Within PBE, MoReTe4 in P-6m2 is found to have a density of states within about 0.2 eV of the Fermi energy of 0.654 states/eV per atom. CdO2Zn in P3m1, No. 156 was studied in PBE+D3(BJ) (remark: without LO-TO splitting), where its highest optical phonon frequency at Γ equals 529 cm^-1. Within MACE-MPA-0 (machine-learned potential), CoIr2Si6 in P-3m1, No. 164 is found to have a compression modulus of 176 GPa. Within LDA, F12Na4SiTi in R-3m, No. 166 (remark: doubtful) is found to have an electron effective mass m* of 7.15 m₀. V2Mo2S5Se3 in P3m1 was studied in PBE+D3(BJ), where its density of states within about 0.4 eV of the Fermi energy equals 0.282 states/eV per atom, its spin polarization P close to the Fermi level equals -11.84 % and its maximum site-projected spin moment equals 0.749 μ_B. Within GFN1-xTB (tight binding), GeSi5N8 in I-4 (+0.8% biaxial strain in the (001) plane) is found to have a total energy per atom referenced to zero strain of 1.252 meV/atom and an average in-plane normal stress (+ tensile, − compressive) of 2.356 GPa. MoC in P3m1 (+3% biaxial strain in the (0001) plane, other dimensions held) was studied in LDA, where its average in-plane normal stress (+ tensile, − compressive) equals 19.32 GPa. Nb3O8Zr in Pmm2, No. 25 was studied in SevenNet-0 (machine-learned potential), where its formation energy per atom equals -2.54 eV per atom. Within LDA, Ti2C (dititanium carbide) in Fd-3m, No. 227 is found to have a density of states within about 0.4 eV of the Fermi energy of 0.545 states/eV per atom. CoFe3Pd3 in I4mm, No. 107 was studied in r2SCAN, where its density of states within about 0.2 eV of the Fermi energy equals 0.501 states/eV per atom, its spin polarization P close to the Fermi level equals -49.03 % and its maximum site-projected spin moment equals 3.141 μ_B. Within rSCAN, CaIn2Si2 in P4mm, No. 99 (-1% biaxial strain parallel to (001)) (remark: doubtful) is found to have a density of states within about 0.2 eV of the Fermi energy of 0.135 states/eV per atom. Within PBE0, Sr2TiZrO6 in I4/m is found to have a calculated bandgap of 4.81 eV. hexagonal tungstic oxide in P6/mmm, No. 191 (ε_[1-100] = +3%, uniaxial) was studied in PBEsol, where its average lateral strain equals -0.379 %. CaO6PbRu2 in I-42m, No. 121 (ε_[100] = -2%, uniaxial) was studied in MACE-MPA-0 (machine-learned potential), where its total energy per atom referenced to zero strain equals 1.543 meV/atom and its longitudinal stress in uniaxial tension (+) or compression (−) equals -1.997 GPa. Within LDA, Pb2SSe in P4/mmm, No. 123 (-2.4% biaxial strain parallel to (110)) is found to have an a-axis lattice constant of 4.162 Å, a length of lattice vector c of 5.797 Å, a crystal density of 8.693 g/cc, an average nearest-neighbour interatomic distance of 2.898 Å, a shortest Se nearest-neighbour distance of 2.898 Å and a distance from Se to its farthest first-shell neighbor of 2.984 Å. α-Si3N4 in P31c was studied in LDA, where its cell volume per atom equals 10.3 A^3/atom. In the lab, it shows a volume of 10.49 Å³/atom (diffraction).